DFT results

anatase (O2Ti) | AM05 | atomic volume: 11.4 Å^3/atom [experimental value: volume = 12.01 Å³/atom (diffraction)]
CuGa3In2O6 (space group C2/m, monoclinic) | HSE12s | atomic volume: 12.0 Å^3/atom
MgPb4Se2Te3 (space group R3m, rhombohedral) | r²SCAN | atomic volume: 40.5 Å^3/atom
LaPt2Y (space group Amm2, orthorhombic) | r2SCAN+SOC | atomic volume: 23.6 Å^3/atom
CsF6Os (space group R-3, rhombohedral), -1.5% uniaxial deformation along [1-100] | LDA | atomic volume: 14.7 Å^3/atom
Au3In (space group P63/mmc) | r²SCAN | atomic volume: 18.4 Å^3/atom [experimental value: Au3In (Pmmn): volume = 17.98 Å³/atom (diffraction)]
Al2InN3 (space group P-3m1, trigonal) | r²SCAN | atomic volume: 9.7 Å^3/atom
In2B4As3Bi3 (space group P3m1) | PET-OMAD-S (machine-learned potential) | atomic volume: 21.6 Å^3/atom
B2 AlPd | AM05 | atomic volume: 14.1 Å^3/atom
Hf3Ru4Sb4Zr (space group P-43m, cubic) | GGA-PBEsol | atomic volume: 20.4 Å^3/atom
Pb2S3Sn (space group Pmmn, orthorhombic) | GGA-PBEsol | atomic volume: 25.1 Å^3/atom
BiF6K2Rb (space group R3, rhombohedral), under biaxial strain of +3% in the (11-20) plane | MACE-MPA-0 (machine-learned potential) | atomic volume: 23.4 Å^3/atom